First-principles data

| formula | space group | system | experiment | method | remark | result |
|---|---|---|---|---|---|---|
| FeAsS (iron sulfarsenide) | #14 | (010) surface, 11.2 Å slab | - | r²SCAN | doubtful | E_vac − E_VBM 4.90 eV |
| Sc2InAlGaN5 | C2/m | - | - | r²SCAN | doubtful: it includes the strain energy of another functional's geometry | Sc2InAl2N5–Sc2InGa2N5 mixing energy (R-3m endmembers as reference) 3.627 meV atom⁻¹ |
| NiRh3Cu2Al2 | Fmm2 | - | - | PET-OMat-S (machine-learned potential) | - | G_VRH 55.26 GPa; E_VRH 150.2 GPa; ω_max(Γ) of the simulation cell 380.2 cm-1; Ni2CuAl–Rh2CuAl mixing energy (Pmm2 endmembers as reference) 13.83 meV atom⁻¹; Voigt-Reuss-Hill Poisson ratio ν_VRH 0.359; longitudinal sound speed in the polycrystalline material 5.372 km/s |
| ordered Mg0.5Zn0.5O | #123 | - | Mg0.5Zn0.5O (alloy, P63mc): band gap 4.5 eV (film) | PBE0 | - | calculated Eg 4.19 eV |
| Ga6P3SbAs2 | #6 | - | - | SCAN | doubtful: it includes the strain energy of another functional's geometry | Ga2PAs–Ga2PSb mixing energy (Pm endmembers as reference) 13.51 meV atom⁻¹ |
| InGaPAs | #8 | (010) surface, 4.1 Å slab | - | HSE06@PBE | - | calculated Eg 2.60 eV |
| AuPdSn2 | #164 | - | - | GGA-PBE | - | lattice constant a 4.223 Å; unit-cell parameter c 5.703 Å; mass density 10.20 g/cm^3; avg. NN distance rNN 2.800 Å; shortest nearest-neighbor distance 2.782 Å |
| CoCu4 | #12 | - | - | MACE-MPA-0 (machine-learned potential) | - | G_VRH 55.40 GPa; E_VRH 146.9 GPa; Voigt-Reuss-Hill Poisson ratio ν_VRH 0.325 |
| VMnN | I41md | (110) surface, 5.6 Å film | - | GGA-PBE | - | net spin moment 0.44 μB per atom |
| chalcopyrite ZGP | #122 | (110) surface, 3.9 Å slab | - | PET-OMat-S (machine-learned potential) | - | specific surface energy 0.60 J/m^2 |
| In3ScAl2N6 | #157 | mercury at the indium position, 1/9 substitution | - | DFT-LDA | doubtful: it includes the strain energy of another functional's geometry | substitution energy E_sub 3.30 eV |
| LaYScAlO6 | #146 | - | - | vdW-DF-C09 | - | volume 11.7 Å^3/atom |
| YSeH | #187 | - | a = 3.833 Å | GGA-PBEsol | - | lattice constant a 3.793 Å; unit-cell parameter c 3.850 Å |
| NiAs-type CrSb | P63/mmc | (11-20) surface, 6.0 Å film | - | GGA-PBE | - | avg. NN distance rNN 2.696 Å; film thickness measured between the outermost atomic centers 4.004 Å; shortest nearest-neighbor distance 2.690 Å |
| ordered Si0.5Ge0.25Sn0.25 | #160 | - | - | r²SCAN | - | calculated ε(lowest unoccupied) − ε(highest occupied) 0.161 eV |
| D019 trititanium aluminide | - | germanium at the aluminum position, 1/6 substitution | - | SevenNet-l3i5 (machine-learned potential) | - | substitution energy E_sub -0.64 eV |
| W6Cr7 | #166 | - | - | PET-OMat-S (machine-learned potential) | - | formation energy per atom 0.07 eV atom⁻¹ |
| ScNbS2Se2 | #156 | bismuth at the selenium position (next to 3 Nb), 1/8 substitution | - | PBE+D3(BJ) | - | lattice constant a 3.488 Å; unit-cell parameter c 11.99 Å; ⟨dNN⟩ (dopant site, 3-fold coordination) 2.693 Å; per-atom volume change ΔV/V0 3.714 % |
| CsH2AsO4 | P21/m | - | - | GGA-PBEsol | - | ω_max(Γ) of the simulation cell 2623 cm-1 |
| Cd4SeTe3 | Cm | (010) surface, 9.2 Å film | - | GGA-PBEsol | - | E_vac − E_VBM 5.54 eV |
| W2MoSi6 | C222 | (001) surface, 19.8 Å film | - | r2SCAN+rVV10 | - | vacuum work function 4.23 eV |
| CoNiZr2O6 | R3 | - | - | GGA-PBEsol | - | volume 11.2 Å^3/atom |
| TiCu | #187 | (11-20) surface, 8.1 Å slab | - | GGA-PBEsol | doubtful: it includes the strain energy of another functional's geometry | specific surface energy 1.71 J/m^2 |
| GaVC2 | P63mc | - | - | PET-OMAD-S (machine-learned potential) | - | single-crystal elastic constant C44 53.01 GPa; Voigt-Reuss-Hill Poisson ratio ν_VRH 0.345; longitudinal sound speed in the polycrystalline material 6.844 km/s; transverse sound velocity vt of the polycrystalline aggregate 3.327 km/s; Debye characteristic temperature from elastic data 489.2 K |